Calculated properties

Q: What does r2SCAN give for K2NiF4-type calcium orthosilicate (No. 139) (under an applied pressure of 4 GPa)?
A: The electron effective mass m* is 0.61 m_0.

Q: What does r2SCAN give for tetragonal Sr2Au4AgSn3 (No. 115) (biaxial ε_∥ = +1%, (001) plane)?
A: The out-of-plane strain normal to (001) is -1.158 %.

Q: What does HSE06 give for monoclinic LuZnF5 (No. 15)?
A: The calculated bandgap energy is 7.39 eV.

Task: estimate the PBEsol result for Cs2RbAsF6 (Fm-3m) (+2.4% biaxial strain in the (110) plane).
Answer: elastic strain energy 2.712 meV atom⁻¹ and half-trace of the in-plane stress tensor (compression negative) 0.812 GPa

Q: What does HSE06 give for GeBi2Se2Te2 (R-3m) (at 6 GPa)?
A: The calculated bandgap energy is 0.00 eV.

Task: estimate the HISS result for tetragonal Ta2MnPt9 (No. 123).
Answer: net magnetization 0.42 μB per atom

Task: estimate the r2SCAN result for L21 MnCo2Sn (+3% strain along the [110] axis, no transverse cell relaxation).
Answer: net magnetization 1.32 μB per atom
In the lab, unstrained MnCo2Sn (Fm-3m) shows a saturation moment per atom of 1.27 μB.

Q: What does BLYP give for rhombohedral Ir3PtMn (No. 160) (under an applied pressure of 2.5 GPa)?
A: The net magnetization is 0.21 μB per atom.

Task: estimate the LDA result for C12H8N2Te4 (P-1) (+2% biaxial strain in the (001) plane).
Answer: density of states N(E) averaged over approximately E_F ± 0.4 eV 0.099 states/eV per atom

Q: What does r2SCAN give for tetragonal Co4Ni4N (No. 139) (uniaxial strain ε = +1.2% along [001])?
A: The density of states N(E) averaged over approximately E_F ± 0.2 eV is 0.872 states/eV per atom, the electron spin polarization in an energy window around E_F is -76.22 % and the maximum site-projected spin moment is 1.715 μB.

Q: What does EAM (force field) give for half-Heusler TiNiPb?
A: The V/N is 22.1 Å³ per atom.

Q: What does HSE06+D3 give for orthorhombic HRhS2 (No. 31)?
A: The longest center-to-vertex distance in the Rh coordination polyhedron is 2.370 Å.

Q: What does r2SCAN give for rhombohedral KTlMnSnI6 (No. 146) (in the unit cell of TlAgMnSnI6)?
A: The maximum site-projected spin moment is 4.434 μB.

Q: What does PBEsol give for Fe2Co2In (R-3m)?
A: The elastic stiffness c44 is 59.13 GPa, the ν (Hill average) is 0.335, the longitudinal sound speed in the polycrystalline material is 5.362 km/s, the aggregate shear-wave velocity V_S is 2.673 km/s and the θ_D^el is 384.7 K.

Q: What does HISS give for trigonal Ni7PtSn8 (No. 164) (-2.25% strain along the [1-100] axis, no transverse cell relaxation)?
A: The calculated bandgap energy is 0.00 eV.

Q: What does r2SCAN-L give for InBiS2 (C2/m)?
A: The calculated bandgap energy is 0.00 eV.

Q: What does PBEsol give for orthorhombic K2TlBr3 (No. 71)?
A: The V/N is 35.2 Å³ per atom.

Task: estimate the MACE-MPA-0 (machine-learned potential) result for tetragonal Sc2FeIr (No. 123).
Answer: polycrystalline shear modulus in the Voigt-Reuss-Hill approximation 55.35 GPa, Young's modulus E in the Hill approximation 144.4 GPa, elastic stiffness c11 191.1 GPa, elastic stiffness c12 81.49 GPa, elastic stiffness c13 87.44 GPa and elastic stiffness c33 219.2 GPa

Q: What does r2SCAN give for tetragonal Be2Cd3SSe4 (No. 119) (biaxial ε_∥ = -3%, (001) plane) (remark: doubtful)?
A: The hole eff. mass (directional harmonic avg.) is 0.338 m_0.

Task: estimate the PBEsol result for B2 MnRh.
Answer: density 9.826 g/cm3, average distance from each atom to its closest neighbor 2.588 Å, length of lattice vector a 2.988 Å and Mn-site bond length averaged over the 12 nearest neighbours 2.721 Å
Measurements on it find a = 3.051 Å (β (CsCl type), quenched from 900/550 °C).

Q: What does EAM (force field) give for monoclinic Co2AgNi5 (No. 3)?
A: The V/N is 11.9 Å³ per atom.

Task: estimate the r2SCAN+D3(BJ) result for rhombohedral VMoS2Se2 (No. 160) (biaxial ε_∥ = -1.6%, (0001) plane).
Answer: V/N 18.5 Å³ per atom

Task: estimate the r2SCAN+D3(BJ) result for 3R-moly disulfide (No. 160) (+3% [1-100]/[0001] shear strain) (remark: doubtful).
Answer: electron effective mass m* 0.67 m_0
In the lab, MoS2 (P63/mmc) shows an electron mass of 0.85 m_e (approximate, electron-doped surface layer, density of order 1e13 cm-2, ARPES).

Q: What does PBEsol give for tetragonal CoPtNi2 (No. 123)?
A: The formation energy is -0.05 eV atom⁻¹.

Q: What does r2SCAN give for trigonal SrSiNbVO8 (No. 143)?
A: The electron effective mass m* is 4.37 m_0.

Q: What does PET-OMat-S (machine-learned potential) give for cubic TiAgCuAl (No. 216) (remark: without LO-TO splitting)?
A: The top zone-centre optical mode is 247 cm-1.

Task: estimate the HSE06+D3(BJ) result for monoclinic C2N4O4S3 (No. 15).
Answer: calculated bandgap energy 2.63 eV

Q: What does PET-OMat-S (machine-learned potential) give for rhombohedral Mg4Pt2Ag (No. 166) (biaxial ε_∥ = -0.8%, (0001) plane)?
A: The elastic strain energy is 1.137 meV atom⁻¹ and the half-trace of the in-plane stress tensor (compression negative) is -1.242 GPa.

Task: estimate the optPBE-vdW result for Cu6Hf2TaAs6 (P-31m) (-1.5% biaxial strain in the (11-20) plane).
Answer: calculated bandgap energy 0.00 eV

Q: What does r2SCAN give for Cd2SnSe3S (P1)?
A: The V/N is 28.2 Å³ per atom.

Q: What does HSEsol give for A15 Ti3Ir?
A: The V/N is 15.1 Å³ per atom.
Measurements on it find a volume of 15.64 Å³/atom (diffraction).

Task: estimate the HSE06 result for monoclinic Fe2Pt3Ni3 (No. 8).
Answer: net magnetization 1.28 μB per atom